ScNi2 (Fd-3m): calculated and measured properties

Volume
- calculated, r²SCAN: 13.38 Å³/atom
- calculated, MACE-MPA-0 (machine-learned potential): 13.65 Å³/atom
- calculated, HSE: 13.46 Å³/atom
- calculated, GGA-PBE: 13.77 Å³/atom
- calculated, rVV10: 13.89 Å³/atom
- calculated, GGA-PBEsol: 13.18 Å³/atom
- calculated, DFT-LDA: 12.69 Å³/atom
- calculated, revPBE: 14.08 Å³/atom
- calculated, rev-vdW-DF2: 13.46 Å³/atom
- calculated, r2SCAN+D3: 13.15 Å³/atom
- calculated, vdW-DF3-opt2: 13.4 Å³/atom
- calculated, rSCAN: 13.36 Å³/atom
- calculated, PBE0: 13.41 Å³/atom
- calculated, MS2: 13.29 Å³/atom
- lab: 13.84 Å³/atom (diffraction)
- lab: 13.72 Å³/atom (diffraction)

Formation energy
- calculated, PET-OMat (a learned potential that was trained on PBE), at its own relaxed structure and not DFT's: -0.519 eV/atom
- calculated, PBE0: -0.4 eV/atom
- calculated, rVV10: -0.527 eV/atom
- calculated, GGA-PBE: -0.526 eV/atom
- calculated, vdW-DF2: -0.553 eV/atom
- calculated, AM05: -0.524 eV/atom
- calculated, r2SCAN+D4: -0.487 eV/atom
- calculated, the RPA on formation and cohesion (on PBEsol's orbitals): -0.49 eV/atom
- calculated, HSE: -0.419 eV/atom
- calculated, optB88-vdW: -0.568 eV/atom
- calculated, vdW-DF-cx: -0.548 eV/atom
- calculated, GGA-PBEsol: -0.54 eV/atom
- calculated, DFT-LDA: -0.575 eV/atom
- calculated, BEEF-vdW, with its ensemble's spread: -0.517 eV/atom
- lab: -129 kJ/mol, or -0.4457 eV/atom (formation enthalpy, powder, direct synthesis calorimetry)
- lab: -129 kJ/mol, or -0.446 eV per atom (formation enthalpy, give or take 0.024, by direct synthesis calorimetry)

Lattice constant a
- calculated, GGA-PBE: 6.916 Å
- calculated, GGA-PBEsol: 6.813 Å
- calculated, r²SCAN: 6.848 Å
- calculated, B3LYP: 6.924 Å
- calculated, DFT-LDA: 6.73 Å
- calculated, PBE0: 6.853 Å
- calculated, BEEF-vdW: 6.942 Å
- calculated, AM05: 6.814 Å
- calculated, HSE: 6.879 Å
- calculated, r2SCANh: 6.842 Å
- calculated, rVV10: 6.934 Å
- calculated, revPBE+D3: 6.79 Å
- calculated, rev-vdW-DF2: 6.861 Å
- calculated, LAK: 6.948 Å
- lab: 6.906 Å (diffraction)
- lab: 6.926 Å (C15 Cu2Mg type)